DFT results

Compound	Space group	System	measured	Theory	Remark	Result
GeNi2Pd2Si3	Pm	-1.5% (001) biaxial strain	-	PBEsol	-	DOS near EF (about ±0.2 eV) 0.350 states/eV per atom
cubic perovskite barium zirconate	-	+1% strain applied along the [111] axis	unstrained BaZrO3 (cubic perovskite, Pm-3m): smallest direct gap 4.89 eV (UV-visible transmittance)	HSE06@PBE	-	computed minimum direct band gap 5.232 eV
B3Co4	C2/c	-	-	rev-vdW-DF2	-	magnetic moment per atom 0.1 μ_B/atom
Ba2IrO6Ta	P4/mmm	-	-	optB88-vdW	-	E_f -2.8 eV/atom
ReS4W	P-6m2	lattice fixed to that of TiReS4	-	LDA	-	DOS near EF (about ±0.2 eV) 0.491 states/eV per atom
YGaN2	P4/mmm	-	-	PBE	doubtful	DOS near EF (about ±0.2 eV) 0.142 states/eV per atom
Al3B5N8	Pmm2	pressure: 1.5 GPa	-	rev-vdW-DF2	-	a-axis length 2.702 Å; b-axis length 6.075 Å; lattice constant c 9.696 Å; mass density 2.578 g/cm3; mean nearest-neighbour distance 1.525 Å; minimum distance from N to its nearest neighbors 1.385 Å
BaNO2Ta	P4/mmm	-	-	r²SCAN	-	atomic volume 14 Å³ per atom
rock-salt titanium nitride	-	-	-	LDA	-	DOS near EF (about ±0.2 eV) 0.396 states/eV per atom; average band velocity magnitude at EF 7.392 10⁵ m/s
TaC	F-43m	-	TaC (Fm-3m): bulk modulus 330 GPa (298 K, isothermal)	PET-OMat-S (machine-learned potential)	-	K0 220 GPa
MgCdSTe	P3m1	-	-	PW91	without LO-TO splitting	maximum zone-center phonon frequency (no LO-TO splitting) 333 1/cm
rubidium nickel fluoride	Pm-3m	-	-	LAK	-	E_f -2.9 eV/atom
CuPt-ordered In2AsSb	R3m	+1% biaxial strain in the (10-10) plane, other dimensions held	-	CHGNet 0.3.0 (machine-learned potential)	-	strain energy Es 1.491 meV atom⁻¹; average in-plane stress (σxx + σyy)/2 (tensile > 0) 0.694 GPa
BiCl9Na3Sb	P3m1	-	-	PBE	-	atomic volume 36 Å³ per atom
CGe3Si6Sn2	P1	-	-	PBEsol	-	atomic volume 21 Å³ per atom
GaInS2	-	atomically thin sheet	-	LDA	-	electron effective mass m* 0.21 m_e